tetragonal KPt2O4 in I41/a, no. 88
functional: DFT (PBEsol)
E_form: -0.79 eV per atom

orthorhombic CaNiC2 in Amm2, no. 38
functional: DFT (PBE)
E_form: -0.17 eV per atom

hexagonal FeSn
functional: r2SCAN meta-GGA
E_form: 0.07 eV per atom

tetragonal MnGeN2 in I-42d, no. 122
functional: r2SCAN meta-GGA
E_form: -0.41 eV per atom

tetragonal Pd4HgZn2Sn in P4/mmm, no. 123
functional: r2SCAN meta-GGA
E_form: -0.44 eV per atom

cubic FeCo3 in Fm-3m, no. 225
functional: r2SCAN meta-GGA
E_form: -0.08 eV per atom

cubic K2NaAgF6 in Fm-3m, no. 225
functional: r2SCAN meta-GGA
E_form: -2.35 eV per atom

monoclinic K2HAsO4 in P21, no. 4
functional: r2SCAN meta-GGA
E_form: -1.70 eV per atom

CoMoN2 in P63/mmc
functional: r2SCAN meta-GGA
E_form: -0.35 eV per atom

P2O2F4 in P21/m
functional: r2SCAN+D4
E_form: -2.42 eV per atom

cubic Sr2FeMoO6
functional: r2SCAN meta-GGA
E_form: -2.59 eV per atom

cubic ScNi4Zn in F-43m, no. 216
functional: r2SCAN meta-GGA
E_form: -0.38 eV per atom

MnFeCoP in F-43m
functional: r2SCAN meta-GGA
E_form: -0.24 eV per atom

tetragonal Ti2Cu3 in I4/mmm, no. 139
functional: r2SCAN meta-GGA
E_form: -0.10 eV per atom
observed: formation enthalpy = -46.8 kJ/mol (calorimetry)

orthorhombic K2Te3 in Cmc21, no. 36
functional: r2SCAN+rVV10
E_form: -0.85 eV per atom

orthorhombic CsRbHgCl4 in Ama2, no. 40
functional: r2SCAN meta-GGA
E_form: -1.65 eV per atom

monoclinic KHSeO4 in P21/c, no. 14
functional: r2SCAN+rVV10
E_form: -1.21 eV per atom

orthorhombic MgMnF4 in Pnc2, no. 30
functional: r2SCAN+U+rVV10
E_form: -3.39 eV per atom

tetragonal BaLaFe8 in P4/mmm, no. 123
functional: r2SCAN meta-GGA
E_form: 0.43 eV per atom

FeOF in Pca21
functional: r2SCAN+U
E_form: -2.11 eV per atom

CsLi3TiS4 in R3m
functional: r2SCANh
E_form: -1.57 eV per atom

RbBaHfTaO6 in F-43m
functional: r2SCAN meta-GGA
E_form: -3.27 eV per atom

SbF3 in R-3
functional: r2SCAN+rVV10
E_form: -2.47 eV per atom
observed: SbF3 (orthorhombic, Ama2): formation enthalpy = -915.5 kJ/mol (298 K)

MgCr2O7 in I41
functional: DFT (PBE)
E_form: -1.91 eV per atom

tetragonal TmCuAs2 in P4/nmm, no. 129
functional: r2SCAN meta-GGA
E_form: -0.91 eV per atom

Ag2TeBr6 in R-3
functional: r2SCAN+D4
E_form: -0.42 eV per atom

YAuH2 in P3m1
functional: DFT (PBE)
E_form: -0.49 eV per atom

trigonal NiMn12Cl26 in P-3, no. 147
functional: r2SCAN+U+rVV10
E_form: -1.57 eV per atom

Na11Bi4 in Pm-3m
functional: r2SCAN meta-GGA
E_form: -0.47 eV per atom

trigonal CsYW2O8 in P-3m1, no. 164
functional: HSE06 hybrid DFT
E_form: -2.59 eV per atom

triclinic CaAlZrF9 in P1, no. 1
functional: HSE06 hybrid DFT
E_form: -3.87 eV per atom

monoclinic AgAuI4 in P21/c, no. 14
functional: optB86b-vdW
E_form: -0.09 eV per atom